Computed values

Ga₃Ni₂Mg₃ (Cmcm, no. 63) by DFT-r2SCAN => hyperbolic window width 0.00 eV, absorptive part ε2 of the interband dielectric function averaged from 800 to 2500 nm 45
YSeF (P6̄m2, no. 187) by DFT-r2SCAN => average volume per atom 18.3 Å^3/atom [experiment: YSeF (Pnma): volume = 21.28 Å³/atom (diffraction)]
VCaRbF₆ (Imma, no. 74) by r2SCAN+U => total magnetic moment per atom 0.22 μB per atom
CeNaP₂O₇ (Pnma, no. 62) by r2SCAN+U => average Na Bader charge 0.91 e, average Ce Bader charge 2.33 e, average P Bader charge 3.87 e, average O Bader charge -1.57 e
CdAt2 (R-3m) by r2SCAN+rVV10 => formation enthalpy -0.52 eV atom⁻¹
Ru₅CrZr₆ (Immm, no. 71) by DFT-r2SCAN => Zr 4d orbital occupancy per atom 2.9, occupied Zr 4d band center relative to the Fermi level -2.79 eV, Cr 3d orbital occupancy per atom 5.0, occupied Cr 3d band center relative to the Fermi level -2.26 eV, Ru 4d orbital occupancy per atom 7.4, occupied Ru 4d band center relative to the Fermi level -2.79 eV
VTi₂Na₃Se₆ (C2/m, no. 12) by DFT-r2SCAN => ΔE_hull 0.0 meV/atom, cohesive energy 4.05 eV atom⁻¹, theoretical density 4.51 g/cm^3
RbCoMnSe3 (P21/m) by DFT-r2SCAN => average Rb Bader charge 0.82 e, average Co Bader charge 0.71 e, average Mn Bader charge 1.18 e, average Se Bader charge -0.91 e